Relaxed structures from a DFT study of interstitial Mo in LiNbO3 (R3c)

They can include metastable forms and reference structures, such as a clean host or a free molecule. Learned potentials proposed many of the starting structures, and made any amorphous part.

A periodic cell (Li16MoNb16O48, charge +1, atomic moments summing to 0.9 μB), relaxed in r2SCAN with forces of up to 0.23 eV/Å left:
81
Lattice="-5.1376 -8.8986 0 -10.2753 0 0 -5.1376 -2.9662 -9.2559" pbc="T T T"
Li -10.292 -11.826 -9.238
Nb -18.003 -10.426 -8.579
Nb -15.258 -5.88 -8.616
Nb -10.364 -5.809 -8.614
Nb -12.843 -10.349 -8.42
O -17.22 -8.839 -7.76
O -6.791 -5.995 -7.753
O -9.372 -10.543 -7.653
O -9.357 -7.289 -7.73
O -14.533 -10.518 -7.59
O -12.132 -8.815 -7.59
O -14.4 -7.25 -7.635
O -11.972 -6.092 -7.65
O -9.616 -4.366 -7.632
O -14.709 -4.341 -7.649
O -11.853 -2.834 -7.65
O -6.717 -2.833 -7.598
Li -10.271 -8.897 -6.959
Li -15.369 -8.85 -6.972
Li -12.851 -4.431 -6.88
Li -7.707 -4.398 -6.948
Nb -7.702 -7.346 -6.691
Nb -12.797 -7.379 -6.188
Nb -5.135 -2.967 -6.206
Nb -10.309 -2.931 -6.213
O -8.605 -8.866 -5.443
O -16.273 -7.466 -5.411
O -16.138 -10.288 -5.326
O -10.944 -10.312 -5.343
O -13.821 -8.739 -5.334
O -11.122 -7.557 -5.307
O -8.441 -5.883 -5.342
O -13.495 -5.844 -5.318
O -11.282 -4.284 -5.316
O -6.14 -4.328 -5.329
O -13.741 -3.153 -5.316
O -8.613 -3.119 -5.328
Li -12.831 -10.312 -4.672
Li -15.345 -5.854 -4.663
Li -10.327 -5.859 -4.625
Li -12.832 -1.586 -4.61
Mo -7.709 -7.482 -4.183
Nb -10.115 -8.916 -4.003
Nb -15.462 -8.774 -4.025
Nb -12.851 -4.422 -3.872
Nb -7.755 -4.38 -3.949
O -11.877 -9.053 -2.99
O -6.938 -8.993 -2.959
O -14.756 -7.325 -3.028
O -9.441 -7.26 -2.989
O -6.81 -5.923 -3.048
O -11.837 -5.785 -3.011
O -9.383 -4.581 -3.017
O -4.274 -4.625 -3.029
O -12.167 -2.877 -3.005
O -7.018 -2.917 -3.023
O -4.132 -1.373 -3.005
O -9.288 -1.292 -3.023
Li -12.816 -7.378 -2.348
Li -10.271 -2.897 -2.314
Li -5.145 -2.945 -2.3
Li -7.757 -7.387 -1.76
Nb -7.735 -1.353 -1.775
Nb -10.27 -5.904 -1.573
Nb -5.152 -5.921 -1.581
Nb -2.568 -1.456 -1.539
O -5.864 -4.381 -0.753
O -13.54 -8.789 -0.718
O -11.266 -7.286 -0.746
O -6.157 -7.261 -0.651
O -13.759 -6.092 -0.72
O -10.937 -4.349 -0.724
O -8.688 -2.793 -0.724
O -3.586 -2.832 -0.717
O -6.056 -1.653 -0.716
O -11.149 -1.604 -0.735
O -8.394 -8.825 -0.615
O -8.616 -6.091 -0.617
Li -12.837 -4.42 -0.279
Li -10.287 -8.864 -0.021
Li -7.699 -4.415 0

A periodic cell (Li16MoNb16O48, charge +2, net moment 2 μB), relaxed in HSE06 with forces of up to 0.12 eV/Å left:
81
Lattice="-5.1376 -8.8986 0 -10.2753 0 0 -5.1376 -2.9662 -9.2559" pbc="T T T"
Li -10.214 -2.91 -8.81
Nb -15.368 -5.9 -8.57
Nb -10.106 -5.872 -8.609
Nb -17.913 -10.38 -8.527
Nb -12.81 -10.377 -8.445
O -9.275 -10.602 -7.672
O -17.277 -8.85 -7.692
O -12.126 -8.853 -7.657
O -14.355 -7.203 -7.689
O -9.19 -7.21 -7.686
O -11.85 -6.151 -7.706
O -6.715 -6.129 -7.685
O -14.718 -4.387 -7.661
O -9.606 -4.38 -7.597
O -11.774 -2.769 -7.603
O -6.669 -2.807 -7.639
O -14.427 -10.557 -7.543
Li -10.172 -8.875 -7.163
Li -15.353 -8.843 -6.994
Li -7.671 -4.452 -6.958
Li -12.741 -4.446 -7.023
Nb -7.624 -7.385 -6.257
Nb -12.749 -7.293 -6.328
Nb -5.056 -3.034 -6.253
Nb -10.227 -2.963 -6.133
O -10.885 -10.355 -5.392
O -13.764 -8.681 -5.395
O -8.642 -8.734 -5.41
O -16.262 -7.61 -5.395
O -11.136 -7.569 -5.359
O -13.417 -5.862 -5.367
O -8.266 -5.894 -5.358
O -15.989 -10.343 -5.302
O -11.236 -4.286 -5.284
O -6.068 -4.284 -5.324
O -13.735 -3.163 -5.316
O -8.58 -3.196 -5.277
Li -12.799 -10.394 -4.673
Li -17.901 -10.339 -4.691
Li -15.323 -5.936 -4.683
Li -10.185 -5.906 -4.682
Nb -10.259 -8.947 -4.169
Nb -15.202 -8.836 -4.024
Nb -12.782 -4.427 -3.909
Nb -7.642 -4.449 -3.901
O -6.675 -9.066 -3.161
O -14.682 -7.346 -3.058
O -9.159 -1.28 -3.07
O -11.781 -9.117 -3.035
O -9.566 -7.471 -2.989
O -6.715 -5.877 -3.012
O -11.795 -5.766 -3.002
O -9.29 -4.704 -3.042
O -4.184 -4.681 -3.045
O -6.996 -2.973 -2.998
O -12.184 -2.939 -3.005
O -4.1 -1.23 -3.049
Li -12.779 -7.443 -2.365
Li -10.207 -2.924 -2.368
Li -5.03 -2.927 -2.35
Mo -7.673 -7.578 -2.069
Li -10.31 -8.934 -1.651
Nb -2.456 -1.356 -1.713
Nb -10.284 -5.894 -1.627
Nb -5.017 -5.873 -1.622
Nb -7.679 -1.467 -1.604
O -6.075 -7.304 -0.759
O -8.562 -6.141 -0.751
O -13.415 -8.834 -0.735
O -11.163 -7.306 -0.729
O -13.716 -6.13 -0.705
O -10.866 -4.405 -0.717
O -5.716 -4.42 -0.73
O -8.676 -2.779 -0.742
O -3.588 -2.728 -0.721
O -11.165 -1.632 -0.723
O -6.018 -1.581 -0.722
O -8.512 -8.815 -0.623
Li -15.329 -8.878 -0.028
Li -12.811 -4.381 -0.028
Li -7.624 -4.407 -0.046

A periodic cell (Li16MoNb16O48, charge +1, net moment 1 μB), relaxed in HSE06 with forces of up to 0.18 eV/Å left:
81
Lattice="-5.1376 -8.8986 0 -10.2753 0 0 -5.1376 -2.9662 -9.2559" pbc="T T T"
Nb -15.465 -5.835 -8.872
Nb -17.997 -10.523 -8.593
Nb -12.872 -10.444 -8.535
Nb -10.301 -5.99 -8.49
O -9.351 -10.671 -7.679
O -17.238 -8.975 -7.728
O -12.277 -8.884 -7.678
O -14.561 -7.247 -7.691
O -6.718 -6.205 -7.672
O -14.839 -4.495 -7.674
O -9.656 -4.403 -7.656
O -11.852 -2.884 -7.68
O -14.54 -10.512 -7.584
O -9.256 -7.255 -7.622
O -11.905 -6.195 -7.593
O -6.768 -2.833 -7.629
Li -10.301 -8.903 -6.984
Li -7.731 -4.559 -6.97
Li -12.872 -4.513 -6.978
Mo -15.418 -8.804 -6.586
Nb -13.042 -7.496 -6.31
Nb -7.577 -7.537 -6.335
Li -15.464 -5.856 -6.31
Nb -10.29 -3.077 -6.226
Nb -5.132 -2.994 -6.23
O -16.142 -10.379 -5.359
O -10.91 -10.408 -5.353
O -8.654 -8.765 -5.356
O -13.637 -5.976 -5.353
O -6.066 -4.374 -5.355
O -13.778 -3.245 -5.36
O -11.264 -7.743 -5.314
O -8.256 -5.911 -5.347
O -11.306 -4.344 -5.341
O -8.682 -3.229 -5.333
O -13.828 -8.924 -5.194
O -16.192 -7.45 -5.198
Li -10.259 -5.999 -4.723
Li -7.668 -1.617 -4.621
Li -2.613 -1.538 -4.642
Li -5.104 -6.01 -4.168
Nb -10.31 -8.829 -4.043
Nb -7.73 -4.606 -3.954
Nb -12.881 -4.51 -3.907
Nb -15.396 -8.94 -3.792
O -11.879 -5.825 -3.06
O -9.362 -4.747 -3.059
O -7.103 -2.99 -3.068
O -11.892 -9.208 -3.023
O -6.808 -9.138 -3.004
O -9.65 -7.407 -3.045
O -4.221 -4.731 -2.971
O -12.257 -2.991 -3.046
O -4.154 -1.349 -3.047
O -14.758 -7.439 -2.875
O -6.695 -5.8 -2.948
O -9.334 -1.409 -2.938
Li -10.327 -3.073 -2.536
Li -12.808 -7.492 -2.356
Li -5.188 -3.029 -2.384
Li -7.717 -7.441 -2.334
Nb -7.643 -1.553 -1.686
Nb -2.768 -1.488 -1.689
Nb -10.294 -5.999 -1.621
Nb -5.142 -5.963 -1.487
O -11.302 -7.316 -0.766
O -10.965 -4.441 -0.803
O -11.268 -1.685 -0.77
O -13.457 -8.934 -0.729
O -8.404 -8.885 -0.688
O -8.684 -6.191 -0.714
O -8.698 -2.881 -0.72
O -3.589 -2.826 -0.707
O -6.086 -1.78 -0.703
O -6.173 -7.279 -0.644
O -13.792 -6.161 -0.629
O -5.794 -4.445 -0.637
Li -12.851 -4.461 -0.052
Li -7.723 -4.519 -0.052
Li -5.158 -8.896 -0.048
Li -5.204 -0.08 -0.045

A periodic cell (Li16MoNb16O48), relaxed in HSE06 with forces of up to 0.13 eV/Å left:
81
Lattice="-5.1376 -8.8986 0 -10.2753 0 0 -5.1376 -2.9662 -9.2559" pbc="T T T"
Nb -15.451 -5.859 -8.858
Nb -18.016 -10.551 -8.617
Nb -12.791 -10.421 -8.601
Nb -10.292 -5.978 -8.451
O -9.36 -10.678 -7.688
O -14.519 -10.531 -7.687
O -17.243 -9.018 -7.695
O -12.235 -8.884 -7.68
O -14.598 -7.31 -7.664
O -6.722 -6.229 -7.651
O -14.83 -4.525 -7.659
O -11.847 -2.884 -7.679
O -6.756 -2.835 -7.657
O -9.24 -7.281 -7.622
O -11.926 -6.233 -7.603
O -9.679 -4.439 -7.615
Li -10.286 -8.885 -6.989
Li -7.771 -4.569 -6.971
Li -12.79 -4.537 -6.934
Mo -15.434 -8.925 -6.531
Nb -13.093 -7.552 -6.322
Nb -7.53 -7.583 -6.342
Li -15.474 -5.873 -6.298
Nb -10.263 -2.822 -6.275
Nb -5.145 -2.996 -6.234
O -10.911 -10.405 -5.352
O -13.626 -6.012 -5.365
O -6.093 -4.37 -5.371
O -8.666 -8.754 -5.339
O -11.271 -7.74 -5.308
O -8.266 -5.912 -5.338
O -11.369 -4.283 -5.333
O -13.82 -3.235 -5.337
O -8.706 -3.179 -5.339
O -16.275 -10.37 -5.173
O -13.8 -8.991 -5.186
O -16.164 -7.423 -5.212
Li -10.289 -5.93 -4.836
Li -7.645 -1.628 -4.601
Li -2.699 -1.542 -4.592
Li -5.072 -6.002 -4.18
Nb -10.318 -8.799 -4.052
Nb -7.762 -4.623 -3.984
Nb -12.769 -4.496 -3.972
Nb -15.443 -8.95 -3.807
O -11.864 -5.839 -3.051
O -9.374 -4.725 -3.057
O -7.107 -2.97 -3.072
O -11.886 -9.201 -3.013
O -9.638 -7.407 -3.033
O -6.707 -5.774 -2.97
O -4.208 -4.751 -2.991
O -12.269 -2.992 -3.009
O -4.153 -1.352 -3.046
O -6.824 -9.099 -2.933
O -14.767 -7.434 -2.884
O -9.342 -1.387 -2.911
Li -10.326 -3.042 -2.547
Li -12.829 -7.5 -2.38
Li -5.169 -3.055 -2.407
Li -7.698 -7.413 -2.323
Nb -7.631 -1.579 -1.712
Nb -2.774 -1.486 -1.687
Nb -10.296 -6 -1.619
Nb -5.078 -5.91 -1.554
O -11.289 -7.321 -0.756
O -10.974 -4.454 -0.785
O -13.455 -8.933 -0.73
O -8.408 -8.888 -0.682
O -6.166 -7.263 -0.684
O -8.666 -6.169 -0.735
O -5.776 -4.447 -0.659
O -8.699 -2.893 -0.707
O -3.6 -2.818 -0.685
O -6.099 -1.782 -0.689
O -11.27 -1.715 -0.739
O -13.77 -6.16 -0.624
Li -15.43 -8.903 -0.117
Li -7.68 -4.506 -0.058
Li -2.59 -4.448 -0.032
Li -5.18 -0.079 -0.015

A periodic cell (Li16MoNb16O48, charge +4), relaxed in HSE06 with forces of up to 0.25 eV/Å left:
81
Lattice="-5.1376 -8.8986 0 -10.2753 0 0 -5.1376 -2.9662 -9.2559" pbc="T T T"
Li -7.698 -7.364 -9.238
Li -10.237 -2.899 -8.822
Nb -10.142 -5.854 -8.59
Nb -17.928 -10.386 -8.52
Nb -15.356 -5.923 -8.546
Nb -12.819 -10.348 -8.392
O -9.289 -10.603 -7.668
O -17.299 -8.842 -7.702
O -14.339 -7.202 -7.67
O -9.18 -7.179 -7.708
O -11.833 -6.142 -7.678
O -6.697 -6.116 -7.661
O -14.685 -4.386 -7.657
O -6.669 -2.799 -7.658
O -12.102 -8.84 -7.645
O -9.606 -4.365 -7.615
O -11.775 -2.76 -7.59
O -14.44 -10.549 -7.532
Li -10.136 -8.851 -7.247
Li -15.377 -8.827 -6.994
Li -7.683 -4.456 -6.965
Li -12.719 -4.439 -7.035
Nb -7.625 -7.385 -6.251
Nb -12.719 -7.29 -6.293
Nb -5.032 -3.104 -6.291
Nb -10.247 -2.947 -6.13
O -10.948 -10.391 -5.394
O -13.754 -8.688 -5.385
O -8.667 -8.73 -5.41
O -16.268 -7.634 -5.387
O -8.27 -5.896 -5.356
O -15.998 -10.351 -5.256
O -11.121 -7.563 -5.313
O -13.417 -5.869 -5.346
O -11.255 -4.286 -5.292
O -6.072 -4.291 -5.332
O -13.748 -3.164 -5.299
O -8.6 -3.216 -5.269
Li -17.907 -10.333 -4.7
Li -15.346 -5.951 -4.712
Li -10.182 -5.883 -4.719
Li -7.709 -1.542 -4.656
Nb -10.3 -9.081 -4.254
Nb -15.162 -8.831 -4.034
Nb -12.759 -4.435 -3.923
Nb -7.664 -4.444 -3.91
O -6.683 -9.017 -3.097
O -9.131 -1.274 -3.065
O -4.085 -1.214 -3.06
O -11.733 -9.075 -3.018
O -14.694 -7.358 -3.036
O -6.736 -5.924 -3.022
O -11.765 -5.763 -2.995
O -9.289 -4.71 -3.019
O -4.188 -4.679 -3.048
O -6.999 -2.977 -3.008
O -12.178 -2.939 -3.002
O -9.347 -7.439 -2.906
Li -12.767 -7.452 -2.353
Li -10.173 -2.899 -2.393
Li -5.051 -2.911 -2.36
Mo -7.706 -7.575 -2.135
Li -10.307 -8.953 -1.679
Nb -5.007 -5.813 -1.667
Nb -2.463 -1.438 -1.677
Nb -10.307 -5.843 -1.583
Nb -7.676 -1.472 -1.593
O -6.237 -7.285 -0.845
O -3.549 -2.735 -0.751
O -13.406 -8.838 -0.728
O -8.42 -8.816 -0.66
O -11.153 -7.295 -0.738
O -13.767 -6.154 -0.698
O -8.569 -6.164 -0.747
O -10.893 -4.38 -0.676
O -5.721 -4.405 -0.732
O -8.674 -2.777 -0.734
O -11.165 -1.627 -0.727
O -5.992 -1.587 -0.73
Li -15.343 -8.861 -0.069
Li -7.625 -4.41 -0.062

A periodic cell (Li16MoNb16O48, charge +4), relaxed in HSE06 with forces of up to 0.13 eV/Å left:
81
Lattice="-5.1376 -8.8986 0 -10.2753 0 0 -5.1376 -2.9662 -9.2559" pbc="T T T"
Li -17.942 -7.413 -9.177
Li -10.217 -2.919 -8.825
Nb -17.926 -10.386 -8.516
Nb -15.345 -5.943 -8.54
Nb -10.209 -5.884 -8.534
Nb -12.791 -10.362 -8.445
O -9.289 -10.599 -7.675
O -17.299 -8.848 -7.69
O -14.339 -7.23 -7.662
O -9.211 -7.195 -7.684
O -11.868 -6.138 -7.661
O -6.701 -6.137 -7.669
O -14.701 -4.393 -7.652
O -6.658 -2.805 -7.682
O -14.429 -10.582 -7.6
O -12.121 -8.855 -7.649
O -9.604 -4.384 -7.627
O -11.769 -2.769 -7.598
Li -10.152 -8.874 -7.204
Li -15.371 -8.857 -6.995
Li -7.678 -4.452 -6.96
Li -12.739 -4.428 -7.024
Nb -12.753 -7.337 -6.257
Nb -5.042 -3.072 -6.289
Nb -7.623 -7.374 -6.246
Nb -10.249 -2.936 -6.146
O -10.905 -10.359 -5.386
O -13.78 -8.704 -5.361
O -8.653 -8.717 -5.389
O -16.28 -7.626 -5.36
O -8.27 -5.882 -5.356
O -16 -10.34 -5.268
O -11.145 -7.569 -5.326
O -13.426 -5.873 -5.334
O -11.239 -4.286 -5.299
O -6.077 -4.27 -5.348
O -13.734 -3.174 -5.319
O -8.588 -3.18 -5.305
Li -17.907 -10.327 -4.689
Li -15.382 -5.921 -4.687
Li -10.174 -5.914 -4.689
Li -7.682 -1.525 -4.649
Nb -10.264 -9.046 -4.2
Nb -15.199 -8.828 -3.993
Nb -12.776 -4.442 -3.955
Nb -7.686 -4.397 -3.93
O -6.693 -5.834 -3.053
O -4.081 -1.239 -3.054
O -11.742 -9.082 -3.01
O -6.721 -8.974 -3.032
O -9.453 -7.409 -2.953
O -14.695 -7.346 -3.031
O -11.786 -5.75 -3.006
O -9.289 -4.668 -3.029
O -4.165 -4.65 -3.036
O -12.16 -2.9 -3.04
O -7.012 -2.932 -3.025
O -9.163 -1.264 -3.039
Li -10.156 -2.916 -2.368
Li -5.098 -2.909 -2.366
Li -12.767 -7.455 -2.343
Mo -7.659 -7.479 -2.21
Li -10.275 -8.934 -1.67
Nb -10.32 -5.88 -1.619
Nb -4.992 -5.8 -1.644
Nb -2.484 -1.595 -1.632
Nb -7.66 -1.468 -1.588
O -8.369 -8.847 -0.801
O -6.198 -7.231 -0.838
O -8.552 -6.176 -0.804
O -13.402 -8.838 -0.723
O -11.164 -7.298 -0.733
O -13.744 -6.138 -0.692
O -10.86 -4.4 -0.685
O -5.723 -4.384 -0.726
O -8.656 -2.773 -0.72
O -3.514 -2.803 -0.724
O -11.158 -1.675 -0.727
O -5.965 -1.603 -0.735
Li -15.346 -8.871 -0.083
Li -7.636 -4.424 -0.071

A periodic cell (Li16MoNb16O48, charge +3, net moment 1 μB), relaxed in HSE06 with forces of up to 0.23 eV/Å left:
81
Lattice="-5.1376 -8.8986 0 -10.2753 0 0 -5.1376 -2.9662 -9.2559" pbc="T T T"
Nb -15.488 -5.874 -8.81
Nb -18.066 -10.629 -8.668
Nb -12.874 -10.414 -8.515
Nb -10.293 -5.991 -8.526
O -17.306 -8.986 -7.753
O -9.389 -10.72 -7.69
O -14.602 -10.508 -7.663
O -6.723 -6.243 -7.682
O -9.662 -4.403 -7.663
O -11.875 -2.865 -7.666
O -12.262 -8.878 -7.643
O -9.305 -7.248 -7.614
O -11.956 -6.185 -7.623
O -14.84 -4.54 -7.64
O -6.787 -2.827 -7.618
O -14.567 -7.321 -7.537
Li -10.265 -8.989 -6.991
Li -7.704 -4.559 -6.974
Li -12.896 -4.472 -6.96
Mo -15.618 -8.81 -6.743
Nb -7.676 -7.544 -6.302
Li -15.419 -5.887 -6.274
Nb -10.248 -3.101 -6.267
Nb -12.792 -7.41 -6.23
Nb -5.148 -2.991 -6.209
O -10.917 -10.374 -5.352
O -16.06 -10.261 -5.429
O -13.922 -8.769 -5.403
O -8.675 -8.802 -5.356
O -8.286 -5.915 -5.358
O -6.073 -4.392 -5.351
O -11.225 -7.66 -5.307
O -13.572 -5.943 -5.335
O -11.293 -4.276 -5.326
O -13.795 -3.231 -5.339
O -8.665 -3.212 -5.345
O -16.237 -7.514 -5.241
Li -12.843 -1.55 -4.664
Li -7.717 -1.546 -4.682
Li -10.231 -5.967 -4.628
Li -5.101 -5.986 -4.172
Nb -7.72 -4.612 -3.96
Nb -10.275 -8.941 -3.923
Nb -12.876 -4.484 -3.882
Nb -15.403 -8.901 -3.772
O -11.909 -9.187 -3.051
O -11.856 -5.801 -3.06
O -9.344 -4.761 -3.068
O -7.093 -2.989 -3.055
O -6.783 -9.126 -2.997
O -9.647 -7.441 -3.036
O -6.685 -5.801 -2.963
O -4.208 -4.72 -2.951
O -12.235 -2.957 -3.031
O -9.302 -1.388 -3.033
O -4.148 -1.373 -3.014
O -14.744 -7.418 -2.893
Li -10.294 -3.078 -2.551
Li -12.787 -7.476 -2.38
Li -5.176 -3.056 -2.381
Li -7.72 -7.432 -2.304
Nb -7.649 -1.642 -1.688
Nb -10.294 -6.015 -1.615
Nb -2.698 -1.509 -1.628
Nb -5.152 -5.958 -1.481
O -13.494 -8.959 -0.754
O -11.323 -7.319 -0.775
O -10.94 -4.457 -0.768
O -8.373 -8.908 -0.693
O -8.679 -6.2 -0.713
O -8.696 -2.896 -0.714
O -3.584 -2.827 -0.671
O -6.085 -1.756 -0.719
O -11.233 -1.693 -0.735
O -6.189 -7.267 -0.643
O -13.811 -6.17 -0.618
O -5.799 -4.422 -0.646
Li -12.839 -4.515 -0.063
Li -5.179 -0.041 -0.061
Li -7.721 -4.54 -0.05
Li -0.072 -0.01 -0.015

A periodic cell (Li16MoNb16O48, charge +6), relaxed in DD-RSH-CAM with forces of up to 0.14 eV/Å left:
81
Lattice="-5.1376 -8.8986 0 -10.2753 0 0 -5.1376 -2.9662 -9.2559" pbc="T T T"
Li -17.928 -7.402 -9.139
Li -10.264 -2.917 -8.835
Nb -17.951 -10.381 -8.509
Nb -15.332 -5.951 -8.528
Nb -10.201 -5.872 -8.525
Nb -12.791 -10.373 -8.417
O -9.269 -10.623 -7.653
O -17.323 -8.854 -7.678
O -9.2 -7.164 -7.671
O -6.678 -6.164 -7.659
O -6.657 -2.81 -7.658
O -14.422 -10.583 -7.591
O -12.136 -8.861 -7.638
O -14.322 -7.211 -7.644
O -11.851 -6.138 -7.646
O -14.715 -4.405 -7.636
O -9.633 -4.372 -7.618
O -11.764 -2.752 -7.573
Li -10.141 -8.87 -7.207
Li -15.386 -8.831 -7.078
Li -7.698 -4.492 -7.07
Li -12.766 -4.429 -7.043
Nb -12.699 -7.31 -6.287
Nb -5.065 -3.127 -6.286
Nb -7.627 -7.382 -6.244
Nb -10.331 -2.899 -6.167
O -10.912 -10.402 -5.384
O -8.667 -8.712 -5.387
O -8.252 -5.882 -5.353
O -13.751 -8.684 -5.331
O -16.292 -7.647 -5.347
O -11.137 -7.604 -5.319
O -13.369 -5.879 -5.317
O -6.081 -4.291 -5.295
O -11.244 -4.238 -5.276
O -13.761 -3.216 -5.306
O -8.613 -3.147 -5.292
O -16.007 -10.329 -5.221
Li -10.196 -5.902 -4.768
Li -17.951 -10.377 -4.738
Li -15.34 -5.941 -4.742
Li -12.816 -10.376 -4.638
Nb -10.27 -9.116 -4.238
Nb -15.128 -8.799 -4.059
Nb -12.798 -4.442 -3.952
Nb -7.789 -4.294 -4.037
O -11.702 -9.092 -3.012
O -14.741 -7.334 -3.03
O -6.821 -5.969 -2.973
O -11.755 -5.733 -3
O -9.275 -4.708 -3.025
O -4.167 -4.696 -3.026
O -7.055 -2.955 -3.018
O -12.202 -2.879 -3.039
O -9.17 -1.212 -3.027
O -4.076 -1.227 -3.038
O -6.816 -8.807 -2.942
O -9.285 -7.427 -2.937
Li -12.754 -7.487 -2.382
Li -10.159 -2.873 -2.369
Li -5.146 -2.945 -2.396
Mo -7.638 -7.382 -2.246
Li -10.25 -8.977 -1.684
Nb -10.359 -5.855 -1.614
Nb -4.938 -5.822 -1.599
Nb -2.491 -1.627 -1.621
Nb -7.66 -1.464 -1.575
O -8.266 -8.773 -0.845
O -6.199 -7.214 -0.837
O -8.526 -6.242 -0.833
O -13.368 -8.824 -0.718
O -11.119 -7.296 -0.742
O -13.705 -6.134 -0.668
O -10.847 -4.42 -0.652
O -5.684 -4.402 -0.726
O -3.514 -2.765 -0.677
O -8.664 -2.748 -0.711
O -11.171 -1.704 -0.733
O -5.979 -1.619 -0.726
Li -15.348 -8.903 -0.121
Li -7.62 -4.426 -0.117

A periodic cell (Li16MoNb16O48, charge +5, net moment 1 μB), relaxed in DD-RSH-CAM with forces of up to 0.14 eV/Å left:
81
Lattice="-5.1376 -8.8986 0 -10.2753 0 0 -5.1376 -2.9662 -9.2559" pbc="T T T"
Nb -15.534 -5.884 -8.802
Nb -18.047 -10.661 -8.673
Nb -12.736 -10.381 -8.587
Nb -10.278 -5.958 -8.577
O -9.24 -7.255 -7.655
O -6.73 -6.246 -7.658
O -9.66 -4.427 -7.654
O -11.824 -2.842 -7.664
O -9.309 -10.718 -7.638
O -14.538 -10.462 -7.626
O -17.104 -8.972 -7.555
O -12.241 -8.897 -7.633
O -14.536 -7.406 -7.6
O -11.922 -6.202 -7.624
O -14.864 -4.581 -7.626
O -6.721 -2.799 -7.639
Li -10.254 -9.02 -6.979
Li -12.914 -4.452 -6.976
Li -7.663 -4.456 -7.036
Mo -15.464 -8.966 -6.846
Nb -12.774 -7.348 -6.273
Li -15.46 -5.936 -6.287
Nb -7.866 -7.381 -6.23
Nb -10.251 -3.161 -6.233
Nb -5.15 -3.014 -6.193
O -15.989 -10.332 -5.451
O -14.012 -8.755 -5.469
O -8.741 -8.741 -5.361
O -16.319 -7.656 -5.449
O -6.117 -4.399 -5.35
O -10.897 -10.408 -5.323
O -11.288 -7.69 -5.285
O -13.591 -5.97 -5.345
O -8.367 -5.934 -5.295
O -11.299 -4.316 -5.313
O -13.805 -3.275 -5.332
O -8.658 -3.25 -5.333
Li -12.88 -1.536 -4.721
Li -7.734 -1.532 -4.742
Li -10.314 -5.971 -4.519
Li -5.126 -5.955 -4.186
Nb -10.32 -8.946 -3.899
Nb -12.868 -4.474 -3.875
Nb -7.698 -4.52 -3.881
Nb -15.423 -8.929 -3.792
O -11.846 -5.779 -3.052
O -11.929 -9.196 -3.014
O -6.797 -9.146 -3.025
O -14.796 -7.425 -2.952
O -9.699 -7.439 -3.027
O -6.682 -5.774 -2.979
O -9.314 -4.751 -3.031
O -12.264 -2.968 -3.027
O -7.084 -2.973 -3.004
O -9.301 -1.356 -3.017
O -4.153 -1.345 -3.004
O -4.203 -4.751 -2.936
Li -10.314 -3.065 -2.526
Li -12.797 -7.452 -2.449
Li -7.727 -7.405 -2.365
Li -5.135 -3.039 -2.394
Nb -7.676 -1.625 -1.652
Nb -10.288 -6.012 -1.603
Nb -2.702 -1.476 -1.641
Nb -5.093 -5.929 -1.502
O -10.93 -4.465 -0.751
O -13.503 -8.955 -0.691
O -8.355 -8.913 -0.675
O -11.329 -7.281 -0.724
O -6.164 -7.267 -0.671
O -8.682 -6.223 -0.711
O -8.718 -2.857 -0.715
O -3.622 -2.799 -0.69
O -6.114 -1.77 -0.676
O -11.257 -1.725 -0.731
O -13.8 -6.18 -0.579
O -5.771 -4.445 -0.639
Li -10.289 -8.91 -0.07
Li -12.853 -4.462 -0.098
Li -7.751 -4.521 -0.083
Li -0.06 -0.041 -0.01

A periodic cell (Li16MoNb16O48, charge +3, net moment 3 μB), relaxed in DD-RSH-CAM:
81
Lattice="-5.1376 -8.8986 0 -10.2753 0 0 -5.1376 -2.9662 -9.2559" pbc="T T T"
Nb -15.482 -5.913 -8.77
Nb -18.001 -10.505 -8.56
Nb -12.809 -10.417 -8.551
Nb -10.297 -5.958 -8.565
O -9.341 -10.715 -7.658
O -14.5 -10.622 -7.66
O -17.348 -8.946 -7.658
O -12.264 -8.889 -7.657
O -9.27 -7.259 -7.651
O -6.72 -6.229 -7.662
O -11.842 -2.849 -7.662
O -14.486 -7.246 -7.634
O -11.908 -6.193 -7.625
O -14.864 -4.536 -7.633
O -9.666 -4.45 -7.646
O -6.725 -2.81 -7.636
Li -10.292 -8.993 -6.983
Li -12.899 -4.466 -6.986
Li -7.683 -4.492 -6.997
Mo -15.423 -8.935 -6.797
Nb -12.795 -7.391 -6.255
Nb -7.835 -7.423 -6.265
Li -15.446 -5.919 -6.28
Nb -10.267 -3.121 -6.232
Nb -5.145 -3.006 -6.215
O -16.044 -10.371 -5.401
O -13.885 -8.772 -5.397
O -16.317 -7.622 -5.417
O -6.115 -4.388 -5.361
O -10.895 -10.396 -5.337
O -8.733 -8.745 -5.346
O -11.253 -7.674 -5.314
O -13.585 -5.964 -5.349
O -8.339 -5.943 -5.339
O -11.306 -4.323 -5.328
O -13.807 -3.264 -5.339
O -8.667 -3.256 -5.334
Li -12.859 -1.544 -4.688
Li -7.709 -1.541 -4.685
Li -10.291 -5.964 -4.567
Li -5.139 -6.002 -4.189
Nb -10.3 -8.945 -3.909
Nb -12.876 -4.492 -3.887
Nb -7.7 -4.505 -3.892
Nb -15.423 -8.949 -3.818
O -11.919 -9.194 -3.033
O -6.789 -9.159 -3.036
O -14.811 -7.435 -2.97
O -9.691 -7.435 -3.026
O -11.858 -5.789 -3.048
O -6.693 -5.786 -2.992
O -9.325 -4.753 -3.047
O -4.213 -4.749 -2.97
O -12.263 -2.979 -3.037
O -7.097 -2.979 -3.031
O -9.299 -1.359 -3.012
O -4.147 -1.341 -3.014
Li -10.306 -3.066 -2.507
Li -12.832 -7.458 -2.357
Li -5.163 -3.035 -2.377
Li -7.722 -7.432 -2.341
Nb -10.288 -6.01 -1.607
Nb -7.693 -1.536 -1.612
Nb -2.664 -1.51 -1.623
Nb -5.142 -5.954 -1.511
O -10.922 -4.458 -0.761
O -13.465 -8.927 -0.715
O -8.343 -8.917 -0.703
O -11.318 -7.276 -0.724
O -6.175 -7.274 -0.678
O -8.686 -6.218 -0.709
O -5.784 -4.445 -0.656
O -8.707 -2.84 -0.726
O -3.601 -2.816 -0.695
O -6.093 -1.763 -0.692
O -11.243 -1.727 -0.746
O -13.82 -6.202 -0.649
Li -12.839 -4.518 -0.051
Li -7.749 -4.518 -0.049
Li -5.155 -0.018 -0.037
Li -0.021 -0.016 -0.02
